With BLYP, we obtain for rock-salt CaTe [#225] an orientation-averaged shear modulus G of 22.4 GPa, a polycrystalline elastic modulus E of 55.1 GPa, an isotropic Poisson's ratio of 0.229, a C$_{11}$ of 70.7 GPa, a C$_{12}$ of 15.5 GPa and a C$_{13}$ of 15.5 GPa. With PBE+D3, we obtain for lanthanum boride (LaB$_6$) [#221] an orientation-averaged shear modulus G of 137 GPa, a polycrystalline elastic modulus E of 329 GPa, an isotropic Poisson's ratio of 0.198, a C$_{11}$ of 492 GPa, a C$_{12}$ of 25.8 GPa and a C$_{13}$ of 25.8 GPa. As measured, it has a Young's modulus of 488 GPa, a Poisson's ratio of 0.2, a C11 of 474 GPa (single crystal, 200 K, ultrasonic) and a C12 of 18.2 GPa (single crystal, 300 K, sound velocity). With MS2, we obtain for hcp Tc [#194] an orientation-averaged shear modulus G of 136 GPa, a polycrystalline elastic modulus E of 359 GPa, an isotropic Poisson's ratio of 0.317, a C$_{11}$ of 523 GPa, a C$_{12}$ of 260 GPa and a C$_{13}$ of 196 GPa. Measurements on it find a shear modulus of 124 GPa (hcp, polycrystal, 78 K), a Young's modulus of 328 GPa (hcp, polycrystal, 78 K) and a Poisson's ratio of 0.31 (hcp). Calculations on europium fluoride (EuF$_2$) [#225] with GGA-PBEsol yield an orientation-averaged shear modulus G of 31.4 GPa, a polycrystalline elastic modulus E of 82.8 GPa, an isotropic Poisson's ratio of 0.318, a C$_{11}$ of 121 GPa, a C$_{12}$ of 53.2 GPa and a C$_{13}$ of 53.2 GPa. Experimentally, it has a shear modulus of 30.79 GPa (fluorite, single crystal, 300 K, Hill average of single-crystal constants, ultrasonic pulse), a Poisson's ratio of 0.294 (fluorite, 300 K, Hill average, ultrasonic pulse), a C11 of 107.4 GPa (fluorite, single crystal, 300 K, ultrasonic) and a C12 of 50.1 GPa (fluorite, single crystal, 77 K, ultrasonic). With revTPSS, we obtain for α-quartz-type GaAsO4 [P3121] an orientation-averaged shear modulus G of 20.9 GPa, a polycrystalline elastic modulus E of 50.7 GPa, an isotropic Poisson's ratio of 0.211, a C$_{11}$ of 45.5 GPa, a C$_{12}$ of 14.5 GPa and a C$_{13}$ of 17.7 GPa. Experimentally, it has a C11 of 59.32 GPa (single crystal, Brillouin spectroscopy) and a C12 of 21.1 GPa (single crystal, Brillouin spectroscopy). Calculations on CeS [Fm-3m] with GGA-PBE yield an orientation-averaged shear modulus G of 51.5 GPa, a polycrystalline elastic modulus E of 126 GPa, an isotropic Poisson's ratio of 0.227, a C$_{11}$ of 220 GPa, a C$_{12}$ of 5.3 GPa and a C$_{13}$ of 5.3 GPa. Calculations on hexagonal La2O3 [P-3m1] with PBE0 yield an orientation-averaged shear modulus G of 42.2 GPa, a polycrystalline elastic modulus E of 114 GPa, an isotropic Poisson's ratio of 0.346, a C$_{11}$ of 216 GPa, a C$_{12}$ of 127 GPa and a C$_{13}$ of 84.0 GPa. Calculations on hexagonal close-packed Lu with revPBE+D3 yield an orientation-averaged shear modulus G of 36.0 GPa, a polycrystalline elastic modulus E of 86.7 GPa, an isotropic Poisson's ratio of 0.204, a C$_{11}$ of 99.0 GPa, a C$_{12}$ of 28.7 GPa and a C$_{13}$ of 20.6 GPa. As measured, Lu (P63/mmc) has a shear modulus of 27.2 GPa (single crystal, Hill average of measured single-crystal constants), a Young's modulus of 68.6 GPa (CRC handbook value), a Poisson's ratio of 0.261 (298 K), a C11 of 86.23 GPa (hcp, single crystal, 300 K, adiabatic), a C12 of 32 GPa (single crystal) and a C13 of 28 GPa (single crystal).